DFT results

When CdHgS<sub>2</sub> [P4/mmm, No. 123] is calculated with PET-MAD-S 1.6 (machine-learned potential), the shear modulus (Hill average) is 27.25 GPa, the Young's modulus (Hill average) is 72.87 GPa, the elastic constant C11 is 112.7 GPa, the elastic constant C12 is 51.98 GPa, the elastic constant C13 is 58.02 GPa and the elastic constant C33 is 108.9 GPa.

When cubic manganese(III) oxide (+0.75% uniaxial deformation along [001]) is calculated with GGA-PBEsol, the largest spin moment on one atom is 3.281 μB, the energy relative to the unstrained cell is 0.350 meV/atom and the uniaxial stress, positive in tension is 1.558 GPa. When unstrained Mn2O3 (Pbca) is measured, the ordered moment is 4.2 μB (for Mn, 2 K, neutron powder diffraction).

When TaWO<sub>5</sub> [Pmma, No. 51] is calculated with DFT-LDA (remark: doubtful: it includes the strain energy of another functional's geometry), the formation energy is -2.66 eV/atom.

When AuIn<sub>2</sub>Sn<sub>2</sub> [C2/c, No. 15] (+1.2% uniaxial deformation along [001]) is calculated with GGA-PBE, the longest distance from Sn to its first shell of neighbours is 3.127 Å and the mean transverse strain is -0.447 %.

We ran PBE+U on RbTlV<sub>2</sub>O<sub>6</sub> [Pm, No. 6] and found that its largest spin moment on one atom is 0.000 μB.

We ran GGA-PBEsol on KLaTi<sub>2</sub>O<sub>6</sub> [Amm2, No. 38] (+1% uniaxial deformation along [100]) and found that its longest distance from K to its first shell of neighbours is 2.891 Å and its mean transverse strain is -0.326 %.

When samarium monotelluride [P6<sub>3</sub>/mmc, No. 194] (input structure: wurtzite (B4)) is calculated with DFT-LDA, the largest spin moment on one atom is 5.598 μB and the energy relative to the rocksalt structure is 274.3 meV/atom.

We ran mBJ on β-silicon nitride (+0.75% uniaxial deformation along [0001]) and found that its theoretical smallest direct gap is 5.716 eV. Experimentally, unstrained Si3N4 (cubic spinel, Fd-3m) has a band gap of 4.8 eV (powder, soft X-ray absorption and emission spectroscopy).

We ran MACE-MPA-0 (machine-learned potential) on Ca<sub>2</sub>ZrTiO<sub>6</sub> [P4mm, No. 99] (remark: doubtful: it relaxed to a cell whose proportions differ from the given one's by over 8%) and found that its lowest optical phonon at the zone centre (negative if imaginary) is 90.83 cm⁻¹.

When ZrNb<sub>3</sub>C<sub>4</sub> [R-3m, No. 166] (under biaxial strain of -1% in the (0001) plane) is calculated with CHGNet 0.3.0 (machine-learned potential), the energy relative to the unstrained cell is 2.460 meV/atom and the mean in-plane stress, positive in tension is -3.418 GPa.

We ran DFT-LDA on α-beryllium chloride [Ibam, No. 72] and found that its mean electron effective mass is 0.37 m_e.

We ran GGA-PBE on MnZnTi₂O₆ (manganese zinc titanium oxide) [R3] (remark: doubtful) and found that its mean electron effective mass is 2.16 m_e.